PBEsol+DMFT gives W substituting for V (5-fold site) in Ti2V3C4 in C2/m (1 in 9) a maximum dynamically screened moment of a d shell in the paramagnetic state of 0.115 μ_B and a max. instantaneous d moment of 1.741 μ_B.
GGA-PBEsol predicts that the v<sub>Rh</sub><sup>×</sup> defect in SrRhGeSi<sub>2</sub> in #107 (25 atoms per supercell) has a density of states N(E) averaged over approximately E<sub>F</sub> ± 0.4 eV of 0.364 states/eV per atom.
DFT-LDA predicts that the Sr<sub>Na</sub> defect in Na<sub>2</sub>H<sub>6</sub>PtO<sub>6</sub> in #147 (16.7% Sr-doped) (remark: doubtful) has a total spin moment m<sub>s</sub> of the cell of 0.356 μ_B and a maximum site-projected spin moment of 0.063 μ_B.
GGA-PBEsol predicts that the v<sub>Zr</sub><sup>×</sup> defect in ZrPd<sub>5</sub>Ga in #123 (28 atoms per supercell) has a density of states N(E) averaged over approximately E<sub>F</sub> ± 0.4 eV of 0.542 states/eV per atom.
GGA-PBEsol predicts that Fe<sub>4</sub>PdPt<sub>4</sub> in #139 has a formation energy per atom of -0.11 eV/atom.
BLYP gives Ni substituting for Cu (site 1 of 2) in LaCu6In6 in C2/m (1 in 12) (remark: doubtful: it includes the strain energy of another functional's geometry) an energy of substitution of -0.08 eV.
HSE gives the Zn<sub>Ga</sub> defect (5-fold site) in Sr<sub>2</sub>Pd<sub>4</sub>AuGa<sub>3</sub> in #115 (16.7% Zn-doped) a density of states N(E) averaged over approximately E<sub>F</sub> ± 0.4 eV of 0.362 states/eV per atom.
r²SCAN gives Rh<sub>3</sub>NiPt<sub>3</sub> in #63 a density of states N(E) averaged over approximately E<sub>F</sub> ± 0.4 eV of 1.259 states/eV per atom, a spin polarization near E<sub>F</sub> of -9.79 % and a maximum site-projected spin moment of 1.024 μ_B.
GGA-PBEsol predicts that a (100) slab of SrMg<sub>2</sub>Rh<sub>2</sub> in #127 (11.6 Å thick) has a surface energy of 1.46 J m-2.
LDA+U predicts that the (11-20) surface of MnSb2O6 in P-31m (7.8 Å film) (remark: doubtful: it includes the strain energy of another functional's geometry) has a surface energy of 1.63 J m-2.
HSEsol predicts that a (010) slab of Y<sub>4</sub>N<sub>2</sub>Te<sub>3</sub> in #12 (4.0 Å thick) has an electron affinity χ of 3.22 eV.
GGA-PBEsol predicts that Rh substituting for Pt (next to 4 Cu and 8 Pt) in Pt6CuSb in P4/mmm (1 in 24) has an energy of substitution of 0.26 eV.
SOGGA gives a (001) slab of RhPt<sub>2</sub>Pd<sub>8</sub> in #12 (11.8 Å thick) a density of states N(E) averaged over approximately E<sub>F</sub> ± 0.2 eV of 2.084 states/eV per atom.
r²SCAN predicts that a (110) slab of Ta<sub>3</sub>Nb<sub>4</sub>Rh in #123 (4.6 Å thick) has a work function Φ of 4.38 eV.
HSE gives N substituting for O in a sheet of OsTlOCl4 (1 in 4) a work function Φ of 6.82 eV.
HSE gives the Sn<sub>Ge</sub> defect (4-fold site) in GeS in #38 (substitution level 1/12) a density of states N(E) averaged over approximately E<sub>F</sub> ± 0.4 eV of 0.041 states/eV per atom.
HSE gives Pd<sub>5</sub>CuGa<sub>6</sub> in #65 a calculated band gap E<sub>g</sub> of 0.00 eV.
r²SCAN predicts that the Se<sub>S</sub> defect in CaPd<sub>3</sub>S<sub>4</sub> in #223 (substitution level 1/16) has a lattice parameter a of 6.683 Å, a mean distance between the dopant and its 3 nearest neighbours of 2.436 Å and a volumetric strain based on volume per atom of 0.967 %.
r2SCANh predicts that the v<sub>As</sub><sup>×</sup> defect (site 3 of 4) in Al<sub>3</sub>As<sub>2</sub>Sb in #6 (48 atoms per supercell) has a total spin moment m<sub>s</sub> of the cell of 1 μ_B and a maximum site-projected spin moment of 0.104 μ_B.
mBEEF predicts that Sr3AsSb in Pmmn has a hole eff. mass (directional harmonic avg.) of 0.972 m0.
HSEsol predicts that the Ag<sub>Si</sub> defect in lonsdaleite Si (substitution level 1/48) (remark: doubtful) has a calculated max. energy gap near E<sub>F</sub> of 0.251 eV and a total spin moment m<sub>s</sub> of the cell of 1 μ_B. When undoped Si (4-layer polytype, P63/mmc) is measured, the band gap is 1.2 eV (optical transmission).
r²SCAN gives the (10-10) surface of Sc3Rh4Cu in R-3m (5.1 Å film) a mean NN distance of 2.534 Å, a height difference between the highest and lowest nuclei in the film of 3.966 Å and a closest atom–atom distance of 2.428 Å.
MS-PBEl gives the Ir<sub>Cu</sub><sup>×</sup> defect in IrCuAl<sub>2</sub> in #225 (32 atoms per supercell) a density of states N(E) averaged over approximately E<sub>F</sub> ± 0.4 eV of 0.321 states/eV per atom.
GGA-PBEsol gives a (010) slab of NbCrTe<sub>5</sub> in #11 (9.3 Å thick) a mean NN distance of 2.676 Å, a height difference between the highest and lowest nuclei in the film of 8.091 Å and a closest atom–atom distance of 2.554 Å.